{"formula": "orthorhombic Se4Sn2Sr", "sg": "Fdd2", "expt.": "volume 28.99 Å³/atom (293 K, diffraction)", "xc": "B3LYP", "remark": "it relaxed far from the starting structure", "average volume per atom [A^3/atom]": 35.0}
{"formula": "half-Heusler NiSbY", "expt.": "volume 20.96 Å³/atom (diffraction)", "xc": "DFT-PBEsol", "average volume per atom [A^3/atom]": 20.5}
{"formula": "orthorhombic perovskite lanthanum gallate", "expt.": "volume 11.78 Å³/atom (diffraction)", "xc": "r2SCAN0", "average volume per atom [A^3/atom]": 11.6}
{"formula": "hexagonal chromium gallium carbide (Cr2GaC)", "sg": "P63/mmc", "xc": "rVV10", "average volume per atom [A^3/atom]": 11.4}
{"formula": "RbCu2VS4", "sg": "Ama2", "expt.": "volume 22.71 Å³/atom (293 K, diffraction)", "xc": "AM05", "average volume per atom [A^3/atom]": 23.0}
{"formula": "α-thorium dicarbide", "expt.": "volume 14.69 Å³/atom (diffraction)", "xc": "optB86b-vdW", "average volume per atom [A^3/atom]": 15.4}
{"formula": "K2ReH9", "sg": "P-62m", "expt.": "volume 12.30 Å³/atom (diffraction)", "xc": "DFT-PBEsol", "average volume per atom [A^3/atom]": 11.8}
{"formula": "V", "sg": "Im-3m", "expt.": "volume 13.89 Å³/atom (diffraction)", "xc": "LAK", "average volume per atom [A^3/atom]": 14.6}
{"formula": "NaCl-type rubidium bromide", "expt.": "volume 40.65 Å³/atom (diffraction)", "xc": "revTPSS", "average volume per atom [A^3/atom]": 42.9}
{"formula": "cubic AlAu2Hf", "sg": "Fm-3m", "xc": "SCAN", "average volume per atom [A^3/atom]": 17.2}
{"formula": "C15 HfMo2", "expt.": "volume 17.93 Å³/atom (diffraction)", "xc": "HSEsol", "average volume per atom [A^3/atom]": 17.4}
{"formula": "monoclinic gallium telluride", "sg": "C2/m", "expt.": "volume 29.94 Å³/atom (diffraction)", "xc": "DFT-r2SCAN", "average volume per atom [A^3/atom]": 32.2}